When Pt₂Co₂Zr₇ (#44) is calculated with r2SCAN (remark: metallic, and in good metals electrons carry most of the heat), the bulk over shear modulus is 4.39, the longitudinal sound speed is 4.38 km/s, the transverse sound speed is 1.83 km/s, the mean sound speed is 2.07 km/s, the Debye temperature is 228 K and the minimum lattice thermal conductivity is 0.61 W/(m K).

We ran r2SCAN+rVV10 on CuCsS₄ (#19) and found that its bulk over shear modulus is 1.72, its longitudinal sound speed is 3.24 km/s, its transverse sound speed is 1.85 km/s, its mean sound speed is 2.06 km/s, its Debye temperature is 208 K and its minimum lattice thermal conductivity is 0.45 W/(m K).

We ran r2SCAN on Ta2Pd3Se8 (Pbam) and found that its bulk over shear modulus is 1.47, its longitudinal sound speed is 2.59 km/s, its transverse sound speed is 1.55 km/s, its mean sound speed is 1.71 km/s, its Debye temperature is 178 K and its minimum lattice thermal conductivity is 0.38 W/(m K).

When ScSr₂AsO₆ (#225) is calculated with r2SCAN, the bulk over shear modulus is 1.52, the longitudinal sound speed is 7.70 km/s, the transverse sound speed is 4.56 km/s, the mean sound speed is 5.05 km/s, the Debye temperature is 658 K and the minimum lattice thermal conductivity is 1.8 W/(m K).

We ran r2SCAN on Cr₂AuS₄ (#227) (remark: metallic, and in good metals electrons carry most of the heat) and found that its bulk over shear modulus is 3.87, its longitudinal sound speed is 4.83 km/s, its transverse sound speed is 2.12 km/s, its mean sound speed is 2.39 km/s, its Debye temperature is 270 K and its minimum lattice thermal conductivity is 0.72 W/(m K).

When Np₃Th₅S₈ (#166) is calculated with r2SCAN (remark: metallic, and in good metals electrons carry most of the heat), the bulk over shear modulus is 2.79, the longitudinal sound speed is 4.10 km/s, the transverse sound speed is 2.02 km/s, the mean sound speed is 2.27 km/s, the Debye temperature is 237 K and the minimum lattice thermal conductivity is 0.56 W/(m K).

When BaRh2 (Fd-3m) is calculated with r2SCAN (remark: metallic, and in good metals electrons carry most of the heat), the bulk over shear modulus is 3.38, the longitudinal sound speed is 3.95 km/s, the transverse sound speed is 1.82 km/s, the mean sound speed is 2.05 km/s, the Debye temperature is 224 K and the minimum lattice thermal conductivity is 0.57 W/(m K). In experiments on it, the Debye temperature is 178 K (calorimetric, T³ term of the low-temperature heat capacity).

We ran r2SCAN on ZrBa₆O₈ (#225) and found that its bulk over shear modulus is 1.92, its longitudinal sound speed is 4.94 km/s, its transverse sound speed is 2.74 km/s, its mean sound speed is 3.05 km/s, its Debye temperature is 330 K and its minimum lattice thermal conductivity is 0.76 W/(m K).

When BiAgPd₄ (#12) is calculated with r2SCAN (remark: metallic, and in good metals electrons carry most of the heat), the bulk over shear modulus is 4.22, the longitudinal sound speed is 3.89 km/s, the transverse sound speed is 1.65 km/s, the mean sound speed is 1.87 km/s, the Debye temperature is 217 K and the minimum lattice thermal conductivity is 0.61 W/(m K).

We ran r2SCAN on W₅SiB₂ (#140) (remark: metallic, and in good metals electrons carry most of the heat) and found that its bulk over shear modulus is 1.97, its longitudinal sound speed is 5.83 km/s, its transverse sound speed is 3.21 km/s, its mean sound speed is 3.57 km/s, its Debye temperature is 457 K and its minimum lattice thermal conductivity is 1.3 W/(m K). Experimentally, it has a Debye temperature of 470 K (calorimetric, low-temperature heat capacity).

We ran r2SCAN on Sc3Ta2C4 (C2/m) (remark: metallic, and in good metals electrons carry most of the heat) and found that its bulk over shear modulus is 1.34, its longitudinal sound speed is 6.63 km/s, its transverse sound speed is 4.06 km/s, its mean sound speed is 4.48 km/s, its Debye temperature is 561 K and its minimum lattice thermal conductivity is 1.4 W/(m K).

When NiGdSi₂ (#63) is calculated with r2SCAN (remark: metallic, and in good metals electrons carry most of the heat), the bulk over shear modulus is 1.73, the longitudinal sound speed is 5.73 km/s, the transverse sound speed is 3.27 km/s, the mean sound speed is 3.64 km/s, the Debye temperature is 426 K and the minimum lattice thermal conductivity is 1.1 W/(m K).

We ran r2SCAN+rVV10 on Ba₄GeAs₄ (#137) and found that its bulk over shear modulus is 1.92, its longitudinal sound speed is 3.65 km/s, its transverse sound speed is 2.03 km/s, its mean sound speed is 2.26 km/s, its Debye temperature is 208 K and its minimum lattice thermal conductivity is 0.41 W/(m K).

When Na2CuFeF7 (Cc) is calculated with r2SCAN+U, the bulk over shear modulus is 2.15, the longitudinal sound speed is 5.11 km/s, the transverse sound speed is 2.74 km/s, the mean sound speed is 3.06 km/s, the Debye temperature is 392 K and the minimum lattice thermal conductivity is 1.1 W/(m K).

We ran r2SCAN on GaCuNb₆ (#200) (remark: metallic, and in good metals electrons carry most of the heat) and found that its bulk over shear modulus is 2.85, its longitudinal sound speed is 5.49 km/s, its transverse sound speed is 2.69 km/s, its mean sound speed is 3.02 km/s, its Debye temperature is 350 K and its minimum lattice thermal conductivity is 0.92 W/(m K).

When RuRb₂Cl₄F₂ (#12) is calculated with r2SCAN+rVV10, the bulk over shear modulus is 1.84, the longitudinal sound speed is 2.85 km/s, the transverse sound speed is 1.60 km/s, the mean sound speed is 1.78 km/s, the Debye temperature is 183 K and the minimum lattice thermal conductivity is 0.40 W/(m K).

When SrPF (Cmcm) is calculated with r2SCAN (remark: metallic, and in good metals electrons carry most of the heat), the bulk over shear modulus is 1.75, the longitudinal sound speed is 5.18 km/s, the transverse sound speed is 2.95 km/s, the mean sound speed is 3.28 km/s, the Debye temperature is 364 K and the minimum lattice thermal conductivity is 0.86 W/(m K).

When PtLa₄S₇ (#12) is calculated with r2SCAN, the bulk over shear modulus is 2.69, the longitudinal sound speed is 4.30 km/s, the transverse sound speed is 2.14 km/s, the mean sound speed is 2.40 km/s, the Debye temperature is 245 K and the minimum lattice thermal conductivity is 0.56 W/(m K).

When Ba₄As₂O (#11) is calculated with r2SCAN+rVV10, the bulk over shear modulus is 1.95, the longitudinal sound speed is 3.01 km/s, the transverse sound speed is 1.66 km/s, the mean sound speed is 1.85 km/s, the Debye temperature is 170 K and the minimum lattice thermal conductivity is 0.33 W/(m K).

We ran r2SCAN on Ni5Zn2Al (I4/mmm) (remark: metallic, and in good metals electrons carry most of the heat) and found that its bulk over shear modulus is 2.63, its longitudinal sound speed is 5.80 km/s, its transverse sound speed is 2.91 km/s, its mean sound speed is 3.26 km/s, its Debye temperature is 434 K and its minimum lattice thermal conductivity is 1.3 W/(m K).

We ran r2SCAN on RbBF₄ (#62) and found that its bulk over shear modulus is 2.82, its longitudinal sound speed is 3.07 km/s, its transverse sound speed is 1.51 km/s, its mean sound speed is 1.69 km/s, its Debye temperature is 204 K and its minimum lattice thermal conductivity is 0.55 W/(m K).

When InZn₃Pd₂ (#191) is calculated with r2SCAN (remark: metallic, and in good metals electrons carry most of the heat), the bulk over shear modulus is 3.68, the longitudinal sound speed is 4.20 km/s, the transverse sound speed is 1.88 km/s, the mean sound speed is 2.12 km/s, the Debye temperature is 249 K and the minimum lattice thermal conductivity is 0.69 W/(m K).

We ran r2SCAN+U+rVV10 on Mo₂TlO₂Cl₇ (#2) and found that its bulk over shear modulus is 2.22, its longitudinal sound speed is 2.71 km/s, its transverse sound speed is 1.44 km/s, its mean sound speed is 1.61 km/s, its Debye temperature is 167 K and its minimum lattice thermal conductivity is 0.38 W/(m K).

We ran r2SCAN on Al₈Pt₃Sc₃ (#12) (remark: metallic, and in good metals electrons carry most of the heat) and found that its bulk over shear modulus is 2.35, its longitudinal sound speed is 5.37 km/s, its transverse sound speed is 2.80 km/s, its mean sound speed is 3.13 km/s, its Debye temperature is 364 K and its minimum lattice thermal conductivity is 0.93 W/(m K).

When NaClO₄·H₂O (#15) is calculated with r2SCAN, the bulk over shear modulus is 2.21, the longitudinal sound speed is 3.48 km/s, the transverse sound speed is 1.85 km/s, the mean sound speed is 2.07 km/s, the Debye temperature is 268 K and the minimum lattice thermal conductivity is 0.76 W/(m K).

We ran r2SCAN on perovskite NdRhO3 (Pnma) and found that its bulk over shear modulus is 2.85, its longitudinal sound speed is 6.05 km/s, its transverse sound speed is 2.96 km/s, its mean sound speed is 3.33 km/s, its Debye temperature is 430 K and its minimum lattice thermal conductivity is 1.3 W/(m K).

When In₂TeSe₂ (#12) is calculated with r2SCAN+rVV10, the bulk over shear modulus is 1.89, the longitudinal sound speed is 2.74 km/s, the transverse sound speed is 1.53 km/s, the mean sound speed is 1.70 km/s, the Debye temperature is 165 K and the minimum lattice thermal conductivity is 0.34 W/(m K).

We ran r2SCAN on Pt₂RuY₃ (#123) (remark: metallic, and in good metals electrons carry most of the heat) and found that its bulk over shear modulus is 2.65, its longitudinal sound speed is 4.22 km/s, its transverse sound speed is 2.12 km/s, its mean sound speed is 2.37 km/s, its Debye temperature is 258 K and its minimum lattice thermal conductivity is 0.63 W/(m K).

We ran r2SCAN on CrYC₂ (#194) (remark: metallic, and in good metals electrons carry most of the heat) and found that its bulk over shear modulus is 1.32, its longitudinal sound speed is 7.47 km/s, its transverse sound speed is 4.59 km/s, its mean sound speed is 5.06 km/s, its Debye temperature is 659 K and its minimum lattice thermal conductivity is 1.8 W/(m K).

When YSr₅Te₆ (#12) is calculated with r2SCAN+rVV10 (remark: metallic, and in good metals electrons carry most of the heat), the bulk over shear modulus is 1.61, the longitudinal sound speed is 3.84 km/s, the transverse sound speed is 2.24 km/s, the mean sound speed is 2.48 km/s, the Debye temperature is 226 K and the minimum lattice thermal conductivity is 0.43 W/(m K).

When GaIn₂La₆ (#189) is calculated with r2SCAN (remark: metallic, and in good metals electrons carry most of the heat), the bulk over shear modulus is 2.88, the longitudinal sound speed is 3.08 km/s, the transverse sound speed is 1.50 km/s, the mean sound speed is 1.69 km/s, the Debye temperature is 156 K and the minimum lattice thermal conductivity is 0.33 W/(m K).

When ZnCr₄C₂P (#187) is calculated with r2SCAN (remark: metallic, and in good metals electrons carry most of the heat), the bulk over shear modulus is 1.72, the longitudinal sound speed is 6.06 km/s, the transverse sound speed is 3.46 km/s, the mean sound speed is 3.85 km/s, the Debye temperature is 507 K and the minimum lattice thermal conductivity is 1.4 W/(m K).